DFT results

At the r2SCAN meta-GGA level, MoReB (P4/mbm) shows a mean atomic volume of 11.8 Å³ per atom.

According to r²SCAN+rVV10, KNi2Ge2 (I4/mmm) (spin-restricted) has a mean atomic volume of 19.6 Å³ per atom.

According to r2SCAN meta-GGA, MnIrBe2 (Fm-3m) has a mean atomic volume of 10.7 Å³ per atom.

According to r2SCAN meta-GGA, KNa2BP2 (I4/mmm) has a mean atomic volume of 25.7 Å³ per atom.

At the DFT (PBE) level, SrRu4Rh2As4 (Amm2) shows a mean atomic volume of 15.9 Å³ per atom.

According to r²SCAN+D3, Mg(OH)2·H2O (P1) has a mean atomic volume of 7.1 Å³ per atom.

According to r2SCAN meta-GGA, BaPdSi3 (I4mm) has a mean atomic volume of 19.9 Å³ per atom.

At the r2SCAN meta-GGA level, Al(SO4)(OH) (C2/c) shows a mean atomic volume of 9.6 Å³ per atom.

According to DFT (PBE), Ni6P (Pmmn) has a mean atomic volume of 11.2 Å³ per atom.

According to r²SCAN+rVV10, TlV3O6(SeO3)2 (P63) has a mean atomic volume of 13.5 Å³ per atom. Measurements on it find a volume of 13.96 Å³/atom (296 K, diffraction).

At the r2SCAN meta-GGA level, La6OsInGe (Immm) shows a mean atomic volume of 31.6 Å³ per atom.

According to r²SCAN+rVV10, Cd2AsCl2 (P2_1/c) has a mean atomic volume of 25.5 Å³ per atom. As measured, Cd2AsCl2 (P21/c) has a volume of 25.63 Å³/atom (diffraction).